Calculated properties

At the DFT (PBE) level, SmAsS in Pnma shows a V/N of 22.0 A^3/atom. Measurements on it find a volume of 21.47 Å³/atom (diffraction).
According to DFT (r2SCAN), BaMnSn in P4/nmm has a V/N of 31.2 A^3/atom.
According to DFT (r2SCAN), TaVC2 in R-3m has a V/N of 10.1 A^3/atom.
According to DFT (PBE), CsAsO3 in Pbcm has a V/N of 24.4 A^3/atom.
According to r2SCAN+rVV10, copper ferrite in P21/m has a V/N of 10.5 A^3/atom.
According to DFT (r2SCAN), RuOF2 in C2/c has a V/N of 12.4 A^3/atom.
According to r2SCAN+rVV10, rock-salt zirconium nitride has a V/N of 12.0 A^3/atom. Measurements on it find a volume of 11.99 Å³/atom (diffraction).
At the r2SCAN+D4 level, Mo3PoTe5 in P3 (no spin) shows a V/N of 26.8 A^3/atom.
At the DFT (PBE) level, Ni4Ga5 in C2/m shows a V/N of 13.3 A^3/atom.
At the r2SCAN+U level, Ba2ScWO6 in I4/mmm shows a V/N of 13.8 A^3/atom.
At the DFT (r2SCAN) level, Li2Fe5S8 in I-4m2 shows a V/N of 20.1 A^3/atom.
According to DFT (r2SCAN), SrZr2SnS6 in Pmc21 has a V/N of 23.9 A^3/atom.